a learned potential, on a structure that the potential relaxed and DFT didn't predicts that SnMoTi2 (Cmcm) has a volume after relaxation with a machine-learning interatomic potential instead of DFT of 16.96 Å^3/atom, a formation energy from a machine-learning potential on its own relaxed structure without DFT relaxation of -0.361 eV per atom and a MLIP energy above competing phases (MLIP-relaxed structure, no DFT relaxation) of -37 meV per atom.
a learned potential, on a structure that the potential relaxed and DFT didn't predicts that Li7AsO2 (P21/m) has a volume after relaxation with a machine-learning interatomic potential instead of DFT of 10.75 Å^3/atom, a formation energy from a machine-learning potential on its own relaxed structure without DFT relaxation of -1.535 eV per atom and a MLIP energy above competing phases (MLIP-relaxed structure, no DFT relaxation) of 51 meV per atom.
In experiments on P3N5 (Imm2), the volume is 9.25 Å³/atom (diffraction). In experiments on P3N5 (phase not stated), the formation enthalpy is -298 kJ/mol, or -0.386 eV/atom. a learned potential, on a structure that the potential relaxed and DFT didn't predicts that triphosphorus pentanitride (P21/c) has a volume after relaxation with a machine-learning interatomic potential instead of DFT of 10.70 Å^3/atom, a formation energy from a machine-learning potential on its own relaxed structure without DFT relaxation of -0.301 eV per atom and a MLIP energy above competing phases (MLIP-relaxed structure, no DFT relaxation) of 16 meV per atom.
a learned potential, on a structure that the potential relaxed and DFT didn't gives Ru2ScSmSi2 (P21/m) a volume after relaxation with a machine-learning interatomic potential instead of DFT of 16.93 Å^3/atom, a formation energy from a machine-learning potential on its own relaxed structure without DFT relaxation of -0.805 eV per atom and a MLIP energy above competing phases (MLIP-relaxed structure, no DFT relaxation) of 64 meV per atom.
a learned potential, on a structure that the potential relaxed and DFT didn't predicts that Li11AsCl8 (P1) has a volume after relaxation with a machine-learning interatomic potential instead of DFT of 18.74 Å^3/atom, a formation energy from a machine-learning potential on its own relaxed structure without DFT relaxation of -1.800 eV per atom and a MLIP energy above competing phases (MLIP-relaxed structure, no DFT relaxation) of 73 meV per atom.
a learned potential, on a structure that the potential relaxed and DFT didn't predicts that GaMn3B (Pm-3m) has a volume after relaxation with a machine-learning interatomic potential instead of DFT of 12.72 Å^3/atom, a formation energy from a machine-learning potential on its own relaxed structure without DFT relaxation of -0.073 eV per atom and a MLIP energy above competing phases (MLIP-relaxed structure, no DFT relaxation) of 205 meV per atom.
a learned potential, on a structure that the potential relaxed and DFT didn't gives K2Ba2GaGe2 (P42/mmc) a volume after relaxation with a machine-learning interatomic potential instead of DFT of 43.75 Å^3/atom, a formation energy from a machine-learning potential on its own relaxed structure without DFT relaxation of -0.270 eV per atom and a MLIP energy above competing phases (MLIP-relaxed structure, no DFT relaxation) of 185 meV per atom.
a learned potential, on a structure that the potential relaxed and DFT didn't gives BeYH2BO5 (P21) a volume after relaxation with a machine-learning interatomic potential instead of DFT of 8.20 Å^3/atom, a formation energy from a machine-learning potential on its own relaxed structure without DFT relaxation of -2.686 eV per atom and a MLIP energy above competing phases (MLIP-relaxed structure, no DFT relaxation) of 41 meV per atom.
a learned potential, on a structure that the potential relaxed and DFT didn't gives Hf2GeO2 (Amm2) a volume after relaxation with a machine-learning interatomic potential instead of DFT of 13.89 Å^3/atom, a formation energy from a machine-learning potential on its own relaxed structure without DFT relaxation of -2.447 eV per atom and a MLIP energy above competing phases (MLIP-relaxed structure, no DFT relaxation) of 191 meV per atom.
a learned potential, on a structure that the potential relaxed and DFT didn't gives LiSi3BO8 (P1) a volume after relaxation with a machine-learning interatomic potential instead of DFT of 11.18 Å^3/atom, a formation energy from a machine-learning potential on its own relaxed structure without DFT relaxation of -3.008 eV per atom and a MLIP energy above competing phases (MLIP-relaxed structure, no DFT relaxation) of 38 meV per atom.
a learned potential, on a structure that the potential relaxed and DFT didn't predicts that GaMnBiO4 (Pnma) has a volume after relaxation with a machine-learning interatomic potential instead of DFT of 13.91 Å^3/atom, a formation energy from a machine-learning potential on its own relaxed structure without DFT relaxation of -1.797 eV per atom and a MLIP energy above competing phases (MLIP-relaxed structure, no DFT relaxation) of 54 meV per atom.
a learned potential, on a structure that the potential relaxed and DFT didn't gives CoMgSb2 (Pbcn) a volume after relaxation with a machine-learning interatomic potential instead of DFT of 20.27 Å^3/atom, a formation energy from a machine-learning potential on its own relaxed structure without DFT relaxation of -0.132 eV per atom and a MLIP energy above competing phases (MLIP-relaxed structure, no DFT relaxation) of 201 meV per atom.
a learned potential, on a structure that the potential relaxed and DFT didn't predicts that Li6Sb2O7 (P1) has a volume after relaxation with a machine-learning interatomic potential instead of DFT of 10.10 Å^3/atom, a formation energy from a machine-learning potential on its own relaxed structure without DFT relaxation of -2.031 eV per atom and a MLIP energy above competing phases (MLIP-relaxed structure, no DFT relaxation) of 45 meV per atom.
a learned potential, on a structure that the potential relaxed and DFT didn't predicts that Rh3La4Se (R-3m) has a volume after relaxation with a machine-learning interatomic potential instead of DFT of 25.92 Å^3/atom, a formation energy from a machine-learning potential on its own relaxed structure without DFT relaxation of -1.031 eV per atom and a MLIP energy above competing phases (MLIP-relaxed structure, no DFT relaxation) of 59 meV per atom.
a learned potential, on a structure that the potential relaxed and DFT didn't predicts that IrHf3O4H4 (P4/mmm) has a volume after relaxation with a machine-learning interatomic potential instead of DFT of 9.12 Å^3/atom, a formation energy from a machine-learning potential on its own relaxed structure without DFT relaxation of -1.948 eV per atom and a MLIP energy above competing phases (MLIP-relaxed structure, no DFT relaxation) of 188 meV per atom.
a learned potential, on a structure that the potential relaxed and DFT didn't gives CoTcB4 (Pmn21) a volume after relaxation with a machine-learning interatomic potential instead of DFT of 8.14 Å^3/atom, a formation energy from a machine-learning potential on its own relaxed structure without DFT relaxation of -0.124 eV per atom and a MLIP energy above competing phases (MLIP-relaxed structure, no DFT relaxation) of 213 meV per atom.
a learned potential, on a structure that the potential relaxed and DFT didn't predicts that V2CrFeLiCsO9 (P21/m) has a volume after relaxation with a machine-learning interatomic potential instead of DFT of 14.59 Å^3/atom, a formation energy from a machine-learning potential on its own relaxed structure without DFT relaxation of -2.285 eV per atom and a MLIP energy above competing phases (MLIP-relaxed structure, no DFT relaxation) of 47 meV per atom.
a learned potential, on a structure that the potential relaxed and DFT didn't gives BiMn3Zr2 (P63/mmc) a volume after relaxation with a machine-learning interatomic potential instead of DFT of 17.41 Å^3/atom, a formation energy from a machine-learning potential on its own relaxed structure without DFT relaxation of -0.123 eV per atom and a MLIP energy above competing phases (MLIP-relaxed structure, no DFT relaxation) of 138 meV per atom.
a learned potential, on a structure that the potential relaxed and DFT didn't predicts that PtSi2As4 (Pca21) has a volume after relaxation with a machine-learning interatomic potential instead of DFT of 20.34 Å^3/atom, a formation energy from a machine-learning potential on its own relaxed structure without DFT relaxation of -0.200 eV per atom and a MLIP energy above competing phases (MLIP-relaxed structure, no DFT relaxation) of 109 meV per atom.
a learned potential, on a structure that the potential relaxed and DFT didn't predicts that Hf2CoSe6 (Pmm2) has a volume after relaxation with a machine-learning interatomic potential instead of DFT of 20.60 Å^3/atom, a formation energy from a machine-learning potential on its own relaxed structure without DFT relaxation of -1.011 eV per atom and a MLIP energy above competing phases (MLIP-relaxed structure, no DFT relaxation) of 161 meV per atom.
As measured, BiNbO4 (P-1) has a volume of 13.55 Å³/atom (diffraction). a learned potential, on a structure that the potential relaxed and DFT didn't gives bismuth niobate (Imm2) a volume after relaxation with a machine-learning interatomic potential instead of DFT of 15.82 Å^3/atom, a formation energy from a machine-learning potential on its own relaxed structure without DFT relaxation of -2.096 eV per atom and a MLIP energy above competing phases (MLIP-relaxed structure, no DFT relaxation) of 145 meV per atom.
a learned potential, on a structure that the potential relaxed and DFT didn't predicts that Nb2WC3 (P63/mmc) has a volume after relaxation with a machine-learning interatomic potential instead of DFT of 10.73 Å^3/atom, a formation energy from a machine-learning potential on its own relaxed structure without DFT relaxation of -0.431 eV per atom and a MLIP energy above competing phases (MLIP-relaxed structure, no DFT relaxation) of 93 meV per atom.
a learned potential, on a structure that the potential relaxed and DFT didn't gives ZrSi6 (Fmmm) a volume after relaxation with a machine-learning interatomic potential instead of DFT of 16.71 Å^3/atom, a formation energy from a machine-learning potential on its own relaxed structure without DFT relaxation of 0.155 eV per atom and a MLIP energy above competing phases (MLIP-relaxed structure, no DFT relaxation) of 438 meV per atom.
a learned potential, on a structure that the potential relaxed and DFT didn't predicts that SnNaS (P-3m1) has a volume after relaxation with a machine-learning interatomic potential instead of DFT of 28.47 Å^3/atom, a formation energy from a machine-learning potential on its own relaxed structure without DFT relaxation of -0.786 eV per atom and a MLIP energy above competing phases (MLIP-relaxed structure, no DFT relaxation) of 86 meV per atom.